compound & symmetry & case & functional & remark & result & observed \\
\hline
tetragonal Ta₃PdZn₂ & No. 123 & - & PBEsol & - & elastic modulus C33 266.1 GPa; elastic modulus C44 134.6 GPa; polycrystalline Poisson's ratio ν (Hill average) 0.312; longitudinal acoustic velocity (polycrystalline average) 4.642 km/s; polycrystalline transverse sound velocity 2.427 km/s; Debye temperature from elastic constants 323.8 K & - \\
orthorhombic ordered Hf₀.₅Ti₀.₅SiO₄ & No. 21 & - & PET-MAD-S 1.6+D3(BJ) (machine-learned potential) & - & mean phonon thermal conductivity κph at a temperature of 300 K 4.098 W/mK; average κL at 300 K (isotopically pure) 4.104 W/mK & - \\
L12 TiPd₃ & - & - & LDA & - & D(E) averaged from about 0.2 eV below to about 0.2 eV above EF 0.539 states/eV per atom; Fermi velocity averaged over the Fermi surface 2.154 10⁵ m/s & - \\
tetragonal Sc₂SbTe & No. 123 & - & HSE06 & without LO-TO splitting & maximum zone-center phonon frequency (no LO-TO splitting) 221 cm-1 & - \\
hexagonal TaGe₂ & No. 180 & under 5 GPa & r2SCAN & - & mean atomic volume 15.6 Å³/atom & TaGe2 (P6222) at ambient pressure: volume = 15.79 Å³/atom (diffraction) \\
monoclinic MgLi₂SnSSe₃ & No. 8 & - & HSE06 & - & calculated band gap Eg 2.59 eV & - \\
cubic TiCu₃S₄ & No. 215 & - & MACE-MPA-0 (machine-learned potential) & - & G_VRH 22.91 GPa; VRH-averaged elastic modulus E 56.21 GPa; elastic modulus C11 76.19 GPa; elastic modulus C12 13.29 GPa; elastic modulus C44 18.50 GPa; polycrystalline Poisson's ratio ν (Hill average) 0.227 & - \\
trigonal ordered Ta₀.₅Nb₁.₅CP & No. 156 & - & PBEsol & - & minimum optical phonon frequency ω_min at the Γ point (imaginary modes negative) 113.2 cm-1 & - \\
hexagonal SrAu₂Al₃ & No. 191 & - & PET-OMAD-S (machine-learned potential) & - & elastic modulus C44 42.19 GPa; polycrystalline Poisson's ratio ν (Hill average) 0.281; longitudinal acoustic velocity (polycrystalline average) 4.204 km/s; polycrystalline transverse sound velocity 2.322 km/s; Debye temperature from elastic constants 286.4 K & - \\
hexagonal Sc₂MoB₆ & No. 191 & - & PET-OMAD-S (machine-learned potential) & - & bulk modulus 212 GPa & - \\
rhombohedral ordered ZnS₀.₂Se₀.₆Te₀.₂ & No. 160 & - & Stillinger-Weber (force field) & - & mean atomic volume 23.5 Å³/atom & - \\
orthorhombic MnInCd & No. 47 & - & HSE06 & - & D(E) averaged from about 0.4 eV below to about 0.4 eV above EF 0.367 states/eV per atom; maximum local spin moment 4.292 Bohr magnetons & - \\
L12 PtCu₃ & - & under uniaxial strain of +2% in the [110] direction & PET-OMAD-S (machine-learned potential) & - & E_strained − E_unstrained 2.295 meV per atom; uniaxial stress σ (positive in tension) 2.798 GPa & - \\
alpha-AgGaO₂ & No. 166 & under uniaxial strain of +1% in the [11-20] direction & PBEsol & - & minimum optical phonon frequency ω_min at the Γ point (imaginary modes negative) 84.29 cm-1 & - \\
HfV3Ru4 & P4/mmm & - & HSE06 & - & D(E) averaged from about 0.2 eV below to about 0.2 eV above EF 0.326 states/eV per atom; near-EF spin polarization 56.77 %; maximum local spin moment 2.094 Bohr magnetons & - \\
zinc-blende ZnS & F-43m & -2% uniaxial strain along [001] & PET-OMat-S (machine-learned potential) & - & mean atomic volume 20.1 Å³/atom & unstrained ZnS (F-43m): volume = 19.09 Å³/atom (diffraction) \\